Computed values

hexagonal VMnGaC (P6̄m2) | PET-OMat-S (machine-learned potential) | min. optical phonon freq. at Γ (imag. as negative) 96.27 cm⁻¹
trigonal Nb₁₀Si₆C (P3̄1m) | PET-OMat-S (machine-learned potential) | min. optical phonon freq. at Γ (imag. as negative) 107.3 cm⁻¹
palmierite-type Ba₃Nb₂O₈, (0001) biaxial strain, ε = -1% | revTPSS | calculated direct gap Eg,dir 4.895 eV
NbAg2 (P6/mmm) | PBEsol | average DOS within approximately ±0.2 eV of the Fermi level 0.288 states/eV per atom | mean Fermi speed 5.567 10⁵ m/s | GH 71.23 GPa | polycrystalline Young's modulus (Hill) 186.2 GPa | elastic stiffness coefficient c11 278.3 GPa | elastic stiffness coefficient c12 116.1 GPa
tetragonal MnGa₂Se₄ (I4̄), uniaxially strained by +1% along [001], zero transverse strain | HSE06 | calculated VBM–CBM gap 2.48 eV [observed: unstrained MnGa2Se4 (defective chalcopyrite, I-4): band gap 2.67 eV (single crystal, 0 K, temperature-dependent optical absorption)]
monoclinic Ni₃Ag₂Cu₂ (C2/m) | PBEsol | longitudinal sound velocity vl (polycrystalline) 4.988 km s⁻¹ | vt (polycrystal) 2.383 km s⁻¹ | Debye temperature (elastic) 344.8 K
rhombohedral ordered Ga₀.₃₇₅Al₀.₆₂₅Sb₀.₈₇₅As₀.₁₂₅ (R3m) | M06-SX | calculated direct gap Eg,dir 0.873 eV
rhombohedral GeC (R3m) | PBEsol | volume per atom 11.9 Å³ per atom
monoclinic HSbTe₂ (C2/m) | SCAN (remark: doubtful: the gap is so narrow that the bands may be inverted) | effective mass of electrons 0.33 mₑ
trigonal CrV₂WN₄ (P3m1), ordered P3m1 structure with 9% unlike-atom pairs | PBEsol | average DOS within approximately ±0.4 eV of the Fermi level 0.531 states/eV per atom | energy per atom referenced to the P6̄m2-ordered phase with 18% unlike pairs 15.45 meV/atom
CoPt4Ni3 (I4/mmm) | r2SCAN | net magnetic moment μ 0.79 μ_B/atom
tetragonal WCo₃Si₅ (I4̄m2), (001) biaxial strain, ε∥ = +1.6%, ε⊥ = 0 | PBEsol | average DOS within approximately ±0.2 eV of the Fermi level 0.286 states/eV per atom | energy relative to the unstrained structure 9.323 meV/atom | average in-plane stress (σxx + σyy)/2 (tensile > 0) 6.897 GPa
MgHgZn2Te4 (Amm2) | ωB97X | calculated direct gap Eg,dir 5.562 eV
rhombohedral SbNi₂GaO₆ (R3) | HSE06 | calculated VBM–CBM gap 3.23 eV
monoclinic CdGePSb (Pc), ordered P1 structure with 50% unlike-atom pairs | MACE-MPA-0+D3(BJ) (machine-learned potential) | incompressibility 43 GPa
tetragonal Na₂Bi₂O₂SSe (P4mm) | r2SCAN+D3(BJ) | calculated direct gap Eg,dir 1.756 eV
Mg2Pt9Ru (P4/mmm) | HSE06 | incompressibility 232 GPa
tetragonal MnGe₂SeTe₂ (I4/mmm) | SOGGA11 (remark: not the ground state) | calculated VBM–CBM gap 0.00 eV
Mg2STe (Cm) | MS0 | volume per atom 27.9 Å³ per atom
orthorhombic YNiCu (Pmma), (100) biaxial strain, ε = -1% | r2SCAN | cell parameter a 4.072 Å | lattice parameter b 3.665 Å | lattice parameter c 7.048 Å | theoretical density 6.666 g/cc | avg. NN distance rNN 2.513 Å | shortest center-to-vertex distance in the Y coordination polyhedron 2.869 Å
tetragonal Ba₂Pt₃AuSn₄ (P4̄m2) | HSE06 | calculated VBM–CBM gap 0.00 eV
tetragonal Nb₅Ta₄Co (P4/mmm) | PBEsol | cell parameter a 3.234 Å | lattice parameter c 16.07 Å | theoretical density 12.32 g/cc | avg. NN distance rNN 2.776 Å
monoclinic Ni₂Fe₂Co₂Pd (Cm), ordered R3m structure with 0% unlike-atom pairs | r2SCAN-L | average DOS within approximately ±0.4 eV of the Fermi level 0.984 states/eV per atom | DOS spin polarization near EF -66.12 % | highest spin magnetic moment among all atomic sites 2.739 μB
Ga2B2P3Sb (R3m) | r2SCAN | calculated direct gap Eg,dir 0.761 eV